First-principles data

We ran optB88-vdW on TiPt<sub>2</sub>Al [Fm-3m, cubic] (remark: without LO-TO splitting) and found that its highest Γ-point phonon frequency is 257 cm-1.
When GaTaO<sub>4</sub> [C2/m, monoclinic] is calculated with HSE06+BSE, the binding energy E<sub>bind</sub> of the lowest momentum-direct exciton is 1.061 eV, the photon energy of the first optically allowed exciton resonance is 5.311 eV and the refractive index n at 589 nm with electron-hole interaction is 2.073.
We ran HISS on cubic Laves phase ZrCo<sub>2</sub> (uniaxial [001] strain of +0.8%) and found that its density of states within about 0.2 eV of the Fermi energy is 0.640 states/eV per atom.
When MoCo [P4/mmm, tetragonal] ((001) plane strained biaxially by +2%, remaining dimensions unchanged) is calculated with DFT (r2SCAN), the density of states within about 0.2 eV of the Fermi energy is 0.610 states/eV per atom, the mean carrier speed at the Fermi energy is 5.484 10⁵ m/s, the strain energy is 19.53 meV/atom and the direction-averaged in-plane stress σ<sub>ip</sub> (positive for tension) is 11.72 GPa.
We ran DFT (r2SCAN) on A15 Nb<sub>3</sub>Rh ((111)-plane biaxial strain: +2%) and found that its volume per atom is 17 A^3/atom. As measured, unstrained Nb3Rh (Pm-3n) has a volume of 16.73 Å³/atom (diffraction).
When ordered In<sub>0.5</sub>Ga<sub>0.5</sub>Sb [P-4m2, tetragonal] (+1.8% [110]/[001] shear strain) is calculated with SOGGA, the strain energy is 0.877 meV/atom and the shear stress is 0.513 GPa.
When CuCdHgAs<sub>2</sub>O<sub>8</sub> [P1, triclinic] is calculated with DFT (r2SCAN), the ΔE<sub>f</sub> is -1.2 eV/atom.
When WRu<sub>2</sub>Li [Fm-3m, cubic] is calculated with revTPSS, the density of states within about 0.2 eV of the Fermi energy is 0.740 states/eV per atom and the mean carrier speed at the Fermi energy is 4.052 10⁵ m/s.
When Cu2HgSnS4 [I-42m] (-2% uniaxial strain along [110]) is calculated with r2SCAN+SOC, the volume per atom is 21 A^3/atom.
When Ta3WMo2 [P4/mmm] is calculated with HSE12s, the theoretical VBM–CBM gap is 0.0 eV.
We ran DFT (r2SCAN) on Ca<sub>2</sub>LaNbO<sub>6</sub> [R3, rhombohedral] ((0001)-plane biaxial strain: -2%) and found that its cell parameter a is 5.656 Å, its cell length c is 15.29 Å, its crystal density is 4.798 g/cc, its mean nearest-neighbor separation is 2.086 Å, its shortest center-to-vertex distance in the Nb coordination polyhedron is 1.943 Å and its maximum first-shell bond length around niobium is 2.077 Å.
When Cd<sub>6</sub>ZnSe<sub>7</sub> [R3m, rhombohedral] (in the Cd<sub>6</sub>ZnS<sub>7</sub> lattice) is calculated with DFT (r2SCAN), the theoretical VBM–CBM gap is 1.3 eV.
When AgCuAl<sub>2</sub>S<sub>4</sub> [I-42m, tetragonal] is calculated with DFT (r2SCAN) (remark: without LO-TO splitting), the highest Γ-point phonon frequency is 453 cm-1.
We ran hybrid DFT (HSE06) on TaMo<sub>5</sub> [Cmmm, orthorhombic] (external pressure of 5 GPa) (remark: without LO-TO splitting) and found that its highest Γ-point phonon frequency is 298 cm-1.
We ran DD-r2SCANH+SOC on BaYCuSe<sub>3</sub> [Cmcm, orthorhombic] ((001) plane strained biaxially by -3%, remaining dimensions unchanged) and found that its theoretical VBM–CBM gap is 1.8 eV.
When La3MnSb [P4mm] is calculated with SCAN, the theoretical VBM–CBM gap is 0.0 eV.
We ran MACE-MPA-0 (machine-learned potential) on CsRbNa<sub>2</sub>Ti<sub>2</sub>O<sub>6</sub> [Amm2, orthorhombic] and found that its ΔE<sub>f</sub> is -2.6 eV/atom.
When Hf<sub>2</sub>TiSb [P4/mmm, tetragonal] is calculated with DFT (PBEsol) (remark: without LO-TO splitting), the highest Γ-point phonon frequency is 228 cm-1.
We ran SevenNet-0 (machine-learned potential) on Ti<sub>2</sub>WSi<sub>6</sub> [C222, orthorhombic] (remark: without LO-TO splitting) and found that its highest Γ-point phonon frequency is 356 cm-1.
We ran SCAN on ordered SnS<sub>0.25</sub>Te<sub>0.75</sub> [R-3m, rhombohedral] and found that its ΔE<sub>f</sub> is -0.2 eV/atom.
When Sc<sub>2</sub>NiSb [Amm2, orthorhombic] is calculated with PET-OMat-S (machine-learned potential) (remark: without LO-TO splitting), the highest Γ-point phonon frequency is 233 cm-1.
When SnGe3 [R3m] (+1.5% biaxial strain in the (0001) plane) is calculated with GFN1-xTB (tight binding), the strain energy is 4.202 meV/atom and the direction-averaged in-plane stress σ<sub>ip</sub> (positive for tension) is 1.675 GPa.
When Ag<sub>2</sub>HgPbTe<sub>4</sub> [I-42m, tetragonal] is calculated with N12, the density of states within about 0.2 eV of the Fermi energy is 0.276 states/eV per atom.
We ran DFT-LDA on Cs<sub>2</sub>HfSe<sub>3</sub> [Cmcm, orthorhombic] (remark: doubtful: it includes the strain energy of another functional's geometry) and found that its ΔE<sub>f</sub> is -1.4 eV/atom.